DFT results

formula	symmetry	method	remark	theoretical Eg [eV]	observed
TlSbO3	R-3, no. 148	HSE06	-	3.53	-
HgF2 (mercury fluoride)	P-3m1, no. 164	HSE06	-	2.52	-
Tb-Mg-Ru compound Tb2Mg7Ru	P4/mmm, no. 123	PBEsol	4f levels left out	0.00	-
ordered Ta0.5Nb0.5Ni2Ir	Amm2, no. 38	r²SCAN	-	0.00	-
Pt3S2Br2	Immm, no. 71	HSE06	-	1.55	-
PbHfF6	Cmme	r2SCAN+rVV10	-	5.75	-
RbZn4As3 (rubidium zinc arsenide)	P-6m2, no. 187	HSE06	-	0.33	RbZn4As3 (P4/mmm): band gap = 0.58 eV (polycrystal, Arrhenius fit of intrinsic resistivity above 595 K)
ordered Cs0.5Li0.5ClO4	C2, no. 5	HSE06	-	7.75	-
NdFeRh3B (neodymium iron rhodium boride)	P6/mmm, no. 191	r²SCAN	4f levels left out	0.00	-
Hf3Se2S4	P-3m1, no. 164	HSE06	-	0.92	-
P4S6	P21/m, no. 11	r2SCAN+D4	-	2.30	-
La3Lu5O12	Pm	PBE	-	4.27	-